Simulation summary

formula & symmetry & case & functional & result & experiment \\
\hline
ordered Si0.5Ge0.5O2 & No. 113 & (2+2) SL & GGA-PBE & mass density 5.136 g/cc; mean nearest-neighbor separation 1.803 angstrom; length of lattice vector a 4.358 angstrom; c 5.607 angstrom; mean nearest-neighbour (NN) distance of germanium for a coordination number of 6 1.901 angstrom; mean nearest-neighbour (NN) distance of silicon for a coordination number of 6 1.813 angstrom & - \\
ordered NiGe0.5Si0.5 & No. 25 & - & GGA-PBE & length of lattice vector a 3.205 angstrom; cell length b 3.266 angstrom; c 4.802 angstrom; mass density 7.206 g/cc; mean nearest-neighbor separation 2.368 angstrom; mean nearest-neighbour (NN) distance of germanium for a coordination number of 10 2.573 angstrom & - \\
ZrS2 & - & ultrathin sheet, parallel bilayer, S-on-S stacking & HSEsol & E_vac − E_CBM 5.23 eV & - \\
NbSb2 & No. 12 & - & GGA-PBEsol & mass density 8.405 g/cc; mean nearest-neighbor separation 2.840 angstrom; length of lattice vector a 10.23 angstrom; cell length b 3.613 angstrom; c 8.306 angstrom; cell angle beta (conventional cell) 120.0 ° & density = 8.22 g/cm³ (monoclinic), a = 10.237, b = 3.631, c = 8.331 Å (polycrystal, 295 K, X-ray diffraction, on the paper's own axes) \\
ScAlIn2N4 & P2/m & 1 + 1 superlattice & GGA-PBE & bulk modulus 186 GPa & - \\
FePtNi2 & P2/m & - & GGA-PBE & volume per atom 12.6 Å3/atom & - \\
MgPtTlSi & No. 186 & - & PET-OMAD-S (machine-learned potential) & volume per atom 21.3 Å3/atom & - \\
HfZrO4 & Pc & - & GGA-PBEsol & calculated VBM–CBM gap 3.70 eV & - \\
VCr & P4/mmm & 3 + 3 superlattice & PET-MAD-S 1.6 (machine-learned potential) & volume per atom 12.4 Å3/atom & - \\
Mg3Sb2As2P2 & No. 111 & (2+2) SL & r²SCAN & mass density 3.645 g/cc; mean nearest-neighbor separation 2.667 angstrom; length of lattice vector a 6.208 angstrom; c 12.49 angstrom; mean nearest-neighbour (NN) distance of phosphorus for a coordination number of 5 2.654 angstrom; mean nearest-neighbour (NN) distance of arsenic for a coordination number of 5 2.726 angstrom & - \\
Ni3Sn2BiSb & No. 6 & (2+2) SL & GGA-PBEsol & E_form -0.20 eV/atom & - \\
Fe4Sb2TeSe & No. 187 & (1+1) SL & GGA-PBEsol & net magnetization 0.63 μB/atom & - \\